Simulation summary

formula	symmetry	case	method	result	observed
CsO3Cl	R3m	on the lattice of RbO3Cl	LDA	G_VRH 20.91 GPa; E_VRH 55.01 GPa; elastic stiffness coefficient c11 95.69 GPa; elastic stiffness coefficient c12 45.29 GPa; elastic stiffness coefficient c13 32.86 GPa	-
Al2InO6Sc	R3	-	PBEsol	G_VRH 98.04 GPa; E_VRH 253.7 GPa; elastic stiffness coefficient c11 363.9 GPa; elastic stiffness coefficient c12 164.2 GPa; elastic stiffness coefficient c13 124.0 GPa	-
lonsdaleite (C)	-	-	MACE-MPA-0 (machine-learned potential)	G_VRH 427.4 GPa; E_VRH 953.2 GPa; elastic stiffness coefficient c11 1070 GPa; elastic stiffness coefficient c12 177.0 GPa; elastic stiffness coefficient c13 1.77 GPa; elastic stiffness coefficient c33 1216 GPa	C (diamond, Fd-3m): shear modulus 530 GPa, Young's modulus 1140 GPa (indenter)
t-HfO2	-	-	r2SCAN	G_VRH 64.36 GPa; E_VRH 174.6 GPa; structural energy difference relative to the Pca21 form 27.37 meV per atom; ν_VRH 0.357	HfO2 (P21/c): shear modulus 109.2 GPa (powder, sonic resonance at room temperature); HfO2 (monoclinic, P21/c): Young's modulus 246 GPa (ceramic, 298 K); HfO2 (phase not stated): Poisson's ratio 0.25 (bulk value)
TiSiO4	C2	-	rigid-ion Morse (force field)	G_VRH 23.38 GPa; E_VRH 51.80 GPa	-
wurtzite Si0.5Ge0.5	P63mc	-	PBE	G_VRH 55.08 GPa; E_VRH 132.7 GPa; structural energy difference relative to the Pmc21 form 22.07 meV per atom	-
CrLiRu2	Fm-3m	-	MACE-MPA-0 (machine-learned potential)	G_VRH 68.59 GPa; E_VRH 180.2 GPa; elastic stiffness coefficient c11 244.3 GPa; elastic stiffness coefficient c12 119.5 GPa; elastic stiffness coefficient c44 73.06 GPa; ν_VRH 0.314	-
ordered Sc0.75In0.25N	R-3m	-	PET-OMat-S (machine-learned potential)	G_VRH 118.0 GPa; E_VRH 291.6 GPa; elastic stiffness coefficient c11 369.1 GPa; elastic stiffness coefficient c12 101.2 GPa; elastic stiffness coefficient c13 89.10 GPa; elastic stiffness coefficient c33 360.4 GPa	-
ordered Ga0.5Al0.5P	P3m1	-	GFN1-xTB (tight binding)	G_VRH 37.55 GPa; E_VRH 95.24 GPa; elastic stiffness coefficient c11 123.3 GPa; elastic stiffness coefficient c12 47.00 GPa; elastic stiffness coefficient c13 32.56 GPa; elastic stiffness coefficient c33 145.2 GPa	-
HgSeTe2Zn2	P3m1	-	Stillinger-Weber (force field)	G_VRH 20.20 GPa; E_VRH 54.05 GPa; elastic stiffness coefficient c11 78.42 GPa; elastic stiffness coefficient c12 40.75 GPa; elastic stiffness coefficient c13 41.69 GPa; elastic stiffness coefficient c33 97.40 GPa	-
Al2AsSb	P3m1	-	PET-MAD-S 1.6 (machine-learned potential)	G_VRH 32.12 GPa; E_VRH 81.49 GPa; elastic stiffness coefficient c11 103.3 GPa; elastic stiffness coefficient c12 39.85 GPa; elastic stiffness coefficient c13 28.72 GPa; elastic stiffness coefficient c33 127.1 GPa	-
CrN2Ti	Imma	-	PET-OMat-S (machine-learned potential)	G_VRH 121.0 GPa; E_VRH 305.6 GPa; highest Gamma-point phonon wavenumber of the calculated cell 599.1 cm⁻¹; configurational energy (P4/mmm ordering taken as zero) -1.622 meV per atom; ν_VRH 0.263; longitudinal acoustic velocity (polycrystalline average) 8.071 km/s	-